EuOH (space group R-3m), -4.5% biaxial strain in the (0001) plane by r²SCANh => net moment 2.00 μB per atom
Sn3STe3Se2 (space group P1) by rVV10 => energy of formation -0.21 eV per atom
α-AgGaO2 (space group R-3m, rhombohedral), +1.5% uniaxial deformation along [1-100] by BLYP+D3(BJ) => volume 12.6 Å³ per atom [experiment: unstrained AgGaO2 (Pna21): volume 13.59 Å³/atom (293 K, diffraction)]
rhombohedral EuNi3 (space group R-3m, rhombohedral) by LDA => density of states within about 0.2 eV of the Fermi level 3.236 states/eV per atom, mean Fermi velocity 0.936 10⁵ m/s, spin polarisation near the Fermi level 73.08 %, largest spin moment on one atom 6.560 μB
Ta3PdZn2 (space group P4/mmm) by PBEsol (remark: without LO-TO splitting) => top optical phonon 233 cm⁻¹
In4P3Sb (space group R3m) by PET-OMat-S (machine-learned potential) => elastic constant C44 15.87 GPa, Poisson's ratio (Hill average) 0.309, Vickers hardness (empirical estimate) 3.274 GPa, longitudinal speed of sound in a polycrystal 4.018 km/s, transverse speed of sound in a polycrystal 2.112 km/s, elastic Debye temperature 229.4 K
tetragonal ordered InP0.8Sb0.2 (space group I-4m2, tetragonal), (001) plane strained biaxially by -3%, remaining dimensions unchanged by PBEsol => energy relative to the unstrained cell 21.98 meV/atom, mean in-plane stress, positive in tension -4.645 GPa
tetragonal TaW4 (space group I4/mmm, tetragonal) by PBEsol => resistivity times mean free path, ρλ (in the basal plane) 11.89 10⁻¹⁶ Ω m², resistivity times mean free path, ρλ (along c) 12.64 10⁻¹⁶ Ω m², Poisson's ratio (Hill average) 0.296, longitudinal speed of sound in a polycrystal 5.066 km/s, transverse speed of sound in a polycrystal 2.726 km/s, elastic Debye temperature 359.6 K [experiment: Ta0.20W0.80 (alloy, A2 (bcc), Im-3m): Debye temperature 354 K (calorimetric, low-temperature limit)]
Ba2TaNbO6 (space group Fm-3m) by PET-OMAD-S (machine-learned potential) => shear modulus (Hill average) 92.99 GPa, Young's modulus (Hill average) 238.6 GPa, highest zone-centre vibration of the computed cell 743.7 cm⁻¹, energy of mixing from BaNbO3 and BaTaO3 in the Pm-3m structure -6.911 meV/atom, Poisson's ratio (Hill average) 0.283, longitudinal speed of sound in a polycrystal 6.242 km/s
trigonal AgAlSe2 (space group P3m1, trigonal), -1.5% equibiaxial strain in (0001) by LDA => energy relative to the unstrained cell 3.883 meV/atom, mean in-plane stress, positive in tension -2.040 GPa
tetragonal Mg4PdTl (space group I422, tetragonal) by WC => density of states within about 0.2 eV of the Fermi level 0.363 states/eV per atom
trigonal BaCdO2 (space group P3_121, trigonal) by r²SCAN+D3(BJ) => mean electron mass 0.42 electron masses
AlLuO3 (space group P-6m2) by r2SCAN (remark: without LO-TO splitting) => top optical phonon 773 cm⁻¹
ZnBe4Se2Te3 (space group I-4m2) by PBEsol => hole mass (harmonic mean over directions) 0.310 m_e, shear modulus (Hill average) 39.07 GPa, Young's modulus (Hill average) 97.46 GPa, elastic constant C11 123.5 GPa, elastic constant C12 23.53 GPa
cubic Ba2CdSbO6 (space group Fm-3m, cubic) by HSE06 (remark: doubtful: it includes the strain energy of another functional's geometry) => energy of formation -1.83 eV per atom
orthorhombic Pd2GeSb (space group Pmc2_1, orthorhombic), at the lattice parameters of Rh2GeSb by PBEsol => density of states within about 0.2 eV of the Fermi level 0.451 states/eV per atom